Computed values

DFT-r2SCAN predicts that CrFe5Tl2 [I4/mmm] (remark: doubtful) has a formation energy of 0.42 eV per atom.

TM gives Ta3MnFe2 [P4/mmm] (remark: doubtful) a density of states within about 0.2 eV of the Fermi level of 0.607 states/eV per atom and a largest spin moment on one atom of 1.182 μB.

DFT-HSE06 predicts that Y2P [P4/nmm] (remark: without LO-TO splitting) has a highest zone-center phonon frequency of 263 cm⁻¹.

DFT-HSE06 gives BaCa$_3$Sr$_2$ [P4/mmm] (-2% isotropic strain within the (100) plane) a computed band gap of 0.00 eV.

M06-SX gives B$_2$CrMo [Amm2] a computed band gap of 0.00 eV.

DFT-PBEsol gives Hg$_2$MgSTe$_2$ [Cm] a volume of 30.6 Å³ per atom.

DFT-PBEsol gives CuGeTm [P6$_3$mc] (-2.4% uniaxial deformation along [11$\bar{2}$0]) a computed band gap of 0.00 eV.

r2SCAN+D3(BJ) gives NbS$_3$Se$_5$W$_3$ [P3m1] (at 3 gigapascals) a lattice constant a of 3.254 Å, a lattice constant c of 24.65 Å, a density of 8.343 g/cm³, a mean distance to the nearest neighbour of 2.484 Å, a shortest distance from W to its first shell of neighbours of 2.411 Å and a longest distance from W to its first shell of neighbours of 2.524 Å.

rMS-RPBEl gives Rb2CoF4 [I4/mmm] (spins ferromagnetic) a net magnetic moment of 0.43 μB per atom.

rev-vdW-DF2 predicts that CuScTe$_2$ [Pm] (cell parameters taken from CuAlTe$_2$) has a mean distance to the nearest neighbour of 2.720 Å and a mean distance from the Sc site to its 8 nearest neighbours of 2.816 Å.

DFT-HSE06 predicts that Ba2In2O5 [P21/c] has a computed band gap of 3.40 eV. When Ba2In2O5 (Ima2) is measured, the optical gap is 2.94 eV (at an unstated temperature, by diffuse reflectance spectroscopy, on a polycrystal).

DFT-HSE06 gives K2Ti4O9 [C2/m] (at 12 GPa) a lattice constant a of 17.01 Å, a lattice constant b of 3.722 Å, a lattice constant c of 11.65 Å, a density of 3.889 g/cm³, a mean distance to the nearest neighbour of 1.902 Å and a shortest distance from Ti to its first shell of neighbours of 1.684 Å. Experiment gives K2Ti4O9 (C2/m) a = 18.25, b = 3.79, c = 12.01 Å (on the paper's own axes).

DFT-PBEsol predicts that CsF$_6$LiZr [P$\bar{3}$1c] has a hole mass (harmonic mean over directions) of 2.014 m_e and an energy relative to the P312 order of -0.135 meV/atom.

HSE06+BSE predicts that Cs2H4AsPO8 [C2] has a binding energy of the lowest direct exciton of 2.144 eV, an energy of the lowest bright exciton of 4.494 eV and a refractive index at 589 nm with excitons of 1.635.

DFT-PBEsol gives CoFe$_5$ [Amm2] (remark: doubtful) a density of 9.459 g/cm³, a mean distance to the nearest neighbour of 2.384 Å, a lattice constant a of 3.865 Å, a lattice constant b of 2.422 Å, a lattice constant c of 12.68 Å and a mean distance from the Fe site to its 12 nearest neighbours of 2.409 Å.

DFT-r2SCAN gives CdF$_8$H$_4$Mg [F222] a computed smallest direct gap of 6.500 eV.

PBEsol+DMFT predicts that O$_3$PbRu [Pnma] (at 4 gigapascals) has a largest lasting moment of a d shell in the paramagnet of 0.807 μB, a largest instantaneous moment of a d shell of 1.673 μB and a mass enhancement of the quasiparticles of 1.862.

DFT-PBEsol predicts that FeIn$_2$S$_4$ [I$\bar{4}$] (-1.5% equibiaxial strain in (110), other strain components zero) has a computed band gap of 0.00 eV. In experiments on unstrained FeIn2S4 (alloy, Fd-3m), the band gap is 1.45 eV (80 K, optical transmission).

OFR2 predicts that CsGe$_2$PdRb [P$\bar{6}$m2] has a hole mass (harmonic mean over directions) of 0.558 m_e.

rev-vdW-DF2 predicts that MoSn3S4Se4 [P3m1] has a lattice constant a of 3.671 Å, a lattice constant c of 24.06 Å, a density of 5.300 g/cm³ and a mean distance to the nearest neighbour of 2.613 Å.

DFT-r2SCAN predicts that Sc2InN [R-3m] (+2% uniaxial strain along [0001], other dimensions held) has a mean distance to the nearest neighbour of 2.482 Å, a shortest distance from In to its first shell of neighbours of 3.185 Å and a longest distance from In to its first shell of neighbours of 3.274 Å.

OFR2 gives Nb$_4$Ta$_5$ [Fmmm] a computed band gap of 0.00 eV.

G0W0+BSE predicts that Ba$_3$NbO$_9$SrTa [P3m1] (+1% isotropic strain within the (0001) plane) has a binding energy of the lowest direct exciton of 0.762 eV, an energy of the lowest bright exciton of 4.803 eV and a refractive index at 589 nm with excitons of 2.099.

DFT-PBEsol predicts that a sheet of ZnI2 has an ionization potential of 6.01 eV.